Benchmark for Zr2InC MAX phase (P63/mmc)

Lattice constant a. Calculations give 3.347 Å with PBE0, 3.35 Å with rev-vdW-DF2, 3.33 Å with PBEsol, 3.363 Å with r2SCAN, 3.327 Å with HSEsol, 3.349 Å with HSE06, 3.386 Å with rVV10, 3.354 Å with r²SCAN+rVV10, 3.387 Å with RPBE, 3.417 Å with BLYP, 3.366 Å with PBE, 3.381 Å with revPBE, 3.308 Å with LDA and 3.351 Å with r²SCAN0. Measurements give 3.34 Å (MAX phase) and 3.349 Å (powder, X-ray diffraction).